Sn6PbSi3 (Cm) by r2SCAN → density 5.442 g/cm³, mean distance to the nearest neighbour 2.593 Å, lattice constant a 22.85 Å, lattice constant b 4.427 Å, lattice constant c 6.285 Å, β of the conventional cell 105.6 °
W2Si3C5 (I-4m2, no. 119) by PET-OMAD-S (machine-learned potential) → lowest optical phonon at the zone centre (negative if imaginary) 68.35 cm⁻¹
SnSi5C6 (P3m1, no. 156), ε_biax = -1.2% in the (0001) plane by HSE06@PBE → theoretical band gap 1.65 eV
ordered Ba0.5Sr0.5ZrO3 (Amm2, no. 38), ε_biax = +3.6% in the (001) plane by PBEsol → mean in-plane stress, positive in tension 9.636 GPa
KBaZrNbO6 (F-43m, no. 216), ε_biax = +1.6% in the (001) plane by SCAN (remark: doubtful: the result may have an error that comes from the set-up or the analysis) → electron effective mass 0.53 electron masses
wurtzite InN (P63mc), +3% uniaxial strain along [0001] by GFN1-xTB (tight binding) (remark: without LO-TO splitting) → highest zone-center phonon 426 cm⁻¹; vs experiment: InN (F-43m): highest zone-centre phonon = 457 cm⁻¹ (film, Raman scattering)
natisite-type Li2TiGeO5, external pressure of 10 GPa by LDA → hole mass (harmonic mean over directions) 1.353 m_e
HgPSe3 (C2/m, no. 12), ε_biax = +2% in the (001) plane, all other strains zero by PET-MAD-S 1.6+D3(BJ) (machine-learned potential) → energy relative to the unstrained cell 5.516 meV/atom, mean in-plane stress, positive in tension 1.672 GPa
Ge4Si3C3 (R3m) by PBEsol → formation energy 0.90 eV per atom
monoclinic Na2CO3, ε_biax = +2.4% in the (100) plane by MACE-MPA-0 (machine-learned potential) → energy relative to the unstrained cell 3.802 meV/atom, mean in-plane stress, positive in tension 2.006 GPa
D019 Ti3Ga (P63/mmc, no. 194), -0.75% axial strain in the [11-20] direction by r2SCAN → lattice constant a 5.691 Å, lattice constant c 4.622 Å, density 5.497 g/cm³, mean distance to the nearest neighbour 2.773 Å, shortest distance from Ti to its first shell of neighbours 2.762 Å, longest distance from Ti to its first shell of neighbours 2.927 Å; vs experiment: unstrained Ti3Ga (D0_19 (Ni3Sn type), P63/mmc): a = 5.741 Å
ordered Ba0.75Sr0.25Si2 (Cmmm, no. 65), ε_biax = -1.6% in the (001) plane by PBE → density of states within about 0.4 eV of the Fermi level 0.495 states/eV per atom
PbZnS2 (R3m, no. 160) by PBE → electron effective mass 0.46 electron masses
Mo3ReSe8 (Pmm2, no. 25) by r2SCAN+rVV10 → density 7.421 g/cm³, mean distance to the nearest neighbour 2.518 Å, lattice constant a 3.291 Å, lattice constant b 13.10 Å, lattice constant c 5.742 Å, mean distance from the Se site to its 3 nearest neighbours 2.531 Å
Ga2S3 (R-3c, no. 167), fixed In2S3 cell by PBE (remark: doubtful) → density of states within about 0.2 eV of the Fermi level 0.033 states/eV per atom
CeLaZn4 (Imm2), +0.75% biaxial strain in the (001) plane by MACE-MPA-0 (machine-learned potential) → energy relative to the unstrained cell 0.521 meV/atom, mean in-plane stress, positive in tension 0.498 GPa
Pb2Zn5S6Se (R3m, no. 160) by LDA (remark: doubtful: the gap is so narrow that the bands may be inverted) → hole mass (harmonic mean over directions) 0.518 m_e
IrAl5 (R-3c, no. 167), ε_biax = +1.6% in the (0001) plane by PBE → density of states within about 0.4 eV of the Fermi level 0.443 states/eV per atom
ordered In0.6Ga0.4P0.6As0.4 (Imm2, no. 44), ε_biax = +0.5% in the (001) plane by rev-vdW-DF2 → theoretical smallest direct gap 0.221 eV
KCuH2O2 (Pm, no. 6) by PBE+D3(BJ) (remark: doubtful: it includes the strain energy of another functional's geometry) → formation energy -0.92 eV per atom
Sn (Imma, no. 74) by MS2 → density of states within about 0.4 eV of the Fermi level 0.507 states/eV per atom
ordered AlP0.5Sb0.5 (R3m, no. 160), ε_biax = +1% in the (0001) plane by PBEsol → lowest optical phonon at the zone centre (negative if imaginary) 70.09 cm⁻¹
KCaCO3F (P-6m2, no. 187), ε_biax = -2.4% in the (0001) plane by PET-OMat-S (machine-learned potential) → volume 14.3 Å³ per atom; vs experiment: unstrained KCaCO3F (P-6m2): volume = 14.32 Å³/atom (293 K, diffraction)
K2AuFeH6 (P4/mmm) by PET-OMat-S (machine-learned potential) → lowest optical phonon at the zone centre (negative if imaginary) 51.83 cm⁻¹